CsPr(SO4)2 (Pnna): theory against experiment

Volume
- calculated, r2SCAN: 15.59 Å³/atom
- experiment: 15.23 Å³/atom (diffraction)

Density
- calculated, r2SCAN: 4.13 g/cm³
- experiment: 4.2 g/cm³ (orthorhombic, single crystal, directly measured density)
- experiment: 4.236 g/cm³ (orthorhombic, single crystal, X-ray density)